Simulation summary

[DFT (r2SCAN)] ZrWN2 in R-3m, at 10 GPa: lattice constant a = 3.152 Å, lattice constant c = 14.91 Å, density = 11.77 g/cm³, mean distance to the nearest neighbour = 2.191 Å, mean distance from the W site to its 6 nearest neighbours = 2.179 Å
[MACE-MPA-0 (machine-learned potential)] CaLaFe2O6 in Fm-3m: lowest optical phonon at the zone centre (negative if imaginary) = -204.6 cm⁻¹
[DFT (PBE)] Ge4Te3S, 2D form, +2.4% biaxial strain in its plane: electron affinity = 3.55 eV
[DFT (PBEsol)] Fe4Co3Mn in Im-3m: elastic constant C44 = 140.1 GPa, largest spin moment on one atom = 2.569 μB
[DFT (r2SCAN)] NaPF4 in R-3m: hole mass (harmonic mean over directions) = 3.301 m_e
[DFT (r2SCAN)] alpha-Ta: volume = 18.1 Å³/atom [experiment: volume 18.01 Å³/atom (diffraction)]
[AM05] Mg2CdZnO4 in P4mm: electron effective mass = 0.23 m_e
[PW91] NaO4I in I4_1/a, +2.4% uniaxial strain along [110] (remark: without LO-TO splitting): highest zone-center phonon = 718 cm-1 [experiment: unstrained NaO4I (I41/a): highest zone-centre phonon 847.3 cm⁻¹ (powder, 293 K, Raman)]
[DFT (PBE)] SbTe2, 2D form: work function = 5.12 eV
[DFT-LDA] Sn3SiO8 in Cmmm (remark: doubtful: it includes the strain energy of another functional's geometry): formation energy = -2.20 eV/atom
[DFT (PBEsol)] TiSe2, sheet: work function = 5.34 eV
[DFT (r2SCAN)] IrRuGeSi in Pmn2_1 (remark: doubtful: it includes the strain energy of another functional's geometry): formation energy = -0.48 eV/atom
[DFT-LDA] Ag5CuIn2 in Pmm2, +3.6% shear strain between [100] and [001]: density of states within about 0.2 eV of the Fermi level = 0.333 states/eV per atom
[DFT (r2SCAN)] SnGeN2 in Ima2: longest distance from Ge to its first shell of neighbours = 1.909 Å
[PBE0] GaIn3P4 in Cm: theoretical band gap = 2.15 eV [experiment: In0.75Ga0.25P (P63mc): band gap 1.6 eV (nanostructure, 10 K, photoluminescence assigned to band-to-band emission)]
[DFT (PBEsol)] Ti3Nb2N5 in R-3m, +2.4% shear strain between [11-20] and [0001]: density of states within about 0.2 eV of the Fermi level = 0.403 states/eV per atom
[mBJ] TiSi2O6 in C222: theoretical band gap = 5.01 eV
[DFT-LDA] β-Pb3P2O8, +2% biaxial strain in the (11-20) plane (remark: doubtful): hole mass (harmonic mean over directions) = 1.702 m_e
[DFT (PBE)] orthorhombic perovskite ScAlO3, +2.4% biaxial strain in the (001) plane, other dimensions held: mean distance to the nearest neighbour = 1.962 Å, shortest distance from Al to its first shell of neighbours = 1.912 Å, longest distance from Al to its first shell of neighbours = 1.987 Å
[DFT (r2SCAN)] LaFe5 in P6/mmm: density = 7.298 g/cm³, mean distance to the nearest neighbour = 2.581 Å, lattice constant a = 5.290 Å, lattice constant c = 3.925 Å, mean distance from the Fe site to its first shell of neighbours = 2.540 Å
[r²SCAN+rVV10] ScPb2SbO6 in P4/mmm, +3.6% biaxial strain in the (100) plane, other dimensions held: theoretical band gap = 2.52 eV
[SevenNet-l3i5 (machine-learned potential)] MgCuZn in Imma: volume = 15.4 Å³/atom
[DFT (PBE)] AuMnSn in F-43m: magnetic moment = 1.37 μB/atom [experiment: saturation moment per atom 1.267 μB (saturation magnetisation)]
[GW (G₀W₀@PBE)] InAlAsP in R3m: theoretical band gap = 1.53 eV